* TaNbC (P-1): r²SCAN volume 14 Å³ per atom
* RbAgTe (#194): SevenNet-l3i5 (machine-learned potential) volume 36 Å³ per atom
* aluminum arsenide (AlAs) (#136): PBEsol volume 24 Å³ per atom; vs expt.: AlAs (F-43m): volume = 22.67 Å³/atom (diffraction)
* Sc₃Tl₂InSe₆ (#12): r²SCAN volume 26 Å³ per atom
* C5H3ClN2O2 (P1), at 2 GPa: HSE06+D3(BJ) volume 10 Å³ per atom; vs expt.: C5H3ClN2O2 (P1) at ambient pressure: volume = 11.50 Å³/atom (100 K, diffraction)
* cadmium sulfide (CdS) (#136): PBEsol volume 26 Å³ per atom; vs expt.: CdS (F-43m): volume = 24.81 Å³/atom (diffraction)
* SiGeC₃ (#8): HSE12 volume 10 Å³ per atom
* τ-manganese aluminum (#123): r²SCAN volume 13 Å³ per atom
* wurtzite beryllium oxide, [11̄00] axis strained uniaxially by +1.2%: Tersoff (force field) volume 7 Å³ per atom; vs expt.: unstrained BeO (P63mc): volume = 6.90 Å³/atom (diffraction)
* MgScCoNi₃ (#160): r²SCAN volume 13 Å³ per atom
* In3P2N (P3m1): r²SCAN volume 22 Å³ per atom
* Li2ZnSiSe4 (I-4): LDA volume 22 Å³ per atom
* K₂PdTe₂ (#71): PBEsol volume 32 Å³ per atom
* Pd6In3Tl2Ga (Cmmm): PBEsol volume 17 Å³ per atom
* AlSBr (#12): PET-OMat-S+D3(BJ) (machine-learned potential) volume 25 Å³ per atom
* Ta₂Nb₂Pt (#8): PBEsol volume 17 Å³ per atom